GGA-PBEsol predicts that scheelite cerium vanadate has a maximum local spin moment of 0.670 μB.
GGA-PBEsol predicts that CdMoF6 (space group R-3) (+0.8% biaxial strain in the (0001) plane) has a maximum local spin moment of 1.225 μB.
PBEsol+U+SOC predicts that tetragonal Nd2AlNO3 (space group I4mm, #107) has a maximum local spin moment of 2.805 μB and a magnitude of the largest atomic orbital magnetic moment of 3.363 μB.
CAM-B3LYP predicts that monoclinic CsVAs2O7 (space group C2, #5) (+1.5% isotropic strain within the (010) plane) has a maximum local spin moment of 1.862 μB.
HISS gives rhombohedral Mn2MoN (space group R3m, #160) a maximum local spin moment of 3.088 μB.
r²SCAN gives trigonal MnRh3Ga2 (space group P-3m1, #164) (↑↑↓↓ spin order) a maximum local spin moment of 3.953 μB.
GGA-PBEsol predicts that rhombohedral Cr3Zn3O8 (space group R-3m, #166) (120° magnetic order) has a maximum local spin moment of 2.461 μB and an E − E(FM start) of 25.05 meV per Cr atom.
r2SCAN+D3(BJ) gives triclinic C4H10Br2CuN10 (space group P-1, #2) a maximum local spin moment of 0.577 μB.
HSE gives rhombohedral MnGeTe3 (space group R-3, #148) (alternating spin-up and spin-down (0001) planes) a maximum local spin moment of 4.163 μB.
rMS-RPBEl gives orthorhombic nickel tantalate (space group Cmmm, #65) (remark: not the ground state) a maximum local spin moment of 1.648 μB. Experimentally, NiTa2O6 (P42/mnm) has an ordered moment of 1.6 μB (for Ni, 1.5 K, neutron powder diffraction).
r²SCAN gives HNiOCl (space group Cm) (spins parallel) a maximum local spin moment of 1.599 μB.
GGA-PBEsol predicts that orthorhombic copper molybdate (space group Cmcm, #63) (+0.8% strain applied along the [100] axis) has a maximum local spin moment of 0.608 μB, a strain energy Es of 0.368 meV atom⁻¹ and a uniaxial stress (tension positive) of 1.281 GPa.
r²SCAN gives orthorhombic CaMg2CrSe4 (space group Fmmm, #69) (remark: not the ground state) a maximum local spin moment of 3.725 μB.
HSE predicts that CoMn2NbO6 (space group P1) has a maximum local spin moment of 4.122 μB.
HSE predicts that orthorhombic Sc2MnTeO8 (space group Cmmm, #65) (ferromagnetic configuration) has a maximum local spin moment of 3.010 μB and a median optical excitation energy of 7.892 eV.
r²SCAN gives monoclinic CaV3O8 (space group P21/m, #11) a maximum local spin moment of 0.913 μB.